DFT results

ordered Sc0.2Al0.4Ga0.4N (#160) by r2SCAN meta-GGA → volume 12 Å³/atom
InSc3Sr2O8 (#8), +2.25% biaxial strain in the (100) plane by r2SCAN meta-GGA → volume 13 Å³/atom
Pd2Y2O5 (#84) by r2SCAN meta-GGA → volume 12 Å³/atom
AgIr2Sc3 (#65) by MACE-MPA-0 (machine-learned potential) → volume 18 Å³/atom
ScAgO2 (#194) by BEEF-vdW → volume 14 Å³/atom
InNi2Ta (#225) by PET-OMat-S (machine-learned potential) → volume 15 Å³/atom
Zn2CdSe2Te (#156) by r2SCAN meta-GGA → volume 27 Å³/atom
Ba2SrSnO (P4/mmm) by r2SCAN meta-GGA → volume 31 Å³/atom
Ba2AlNbO6 (Fm-3m) by PET-MAD-S 1.6 (machine-learned potential) → volume 13 Å³/atom
Sc2InGaO6 (P-3m1), at 3 GPa by r2SCAN+D3(BJ) → volume 12 Å³/atom
Ti6Nb4CoPd (I4/mmm), +1.5% biaxial strain in the (110) plane by DFT (PBEsol) → volume 16 Å³/atom
LaGa (P21/m) by HSE06 hybrid DFT → volume 28 Å³/atom
Si7C (#115), +0.5% biaxial strain in the (001) plane by MS1 → volume 18 Å³/atom
Hf2CAs (#194) by r2SCAN meta-GGA → volume 16 Å³/atom
CdPb3SSe3 (#44), +0.5% biaxial strain in the (001) plane by rVV10 → volume 28 Å³/atom
HfSi2 (P6222) by MACE-MPA-0 (machine-learned potential) → volume 16 Å³/atom; vs measured: HfSi2 (Cmcm): volume 16.23 Å³/atom (diffraction)
ordered Si0.5Ge0.5 (#45) by DFT (PBEsol) → volume 19 Å³/atom
HfRuGa5 (P4/mmm) by WC → volume 17 Å³/atom
GeBiTe3 (#148) by rVV10 → volume 35 Å³/atom
Li4IClBr2 (I-4) by r2SCAN meta-GGA → volume 26 Å³/atom
Ru2SrGeAs (#107) by DFT (PBEsol) → volume 19 Å³/atom
B5N4P (#82), +0.8% uniaxial strain along [001] by GFN1-xTB (tight binding) → volume 7 Å³/atom
NbAu3Se4 (#215) by HSE06 hybrid DFT → volume 28 Å³/atom
H4SnAs2F2 (#12) by rVV10 → volume 16 Å³/atom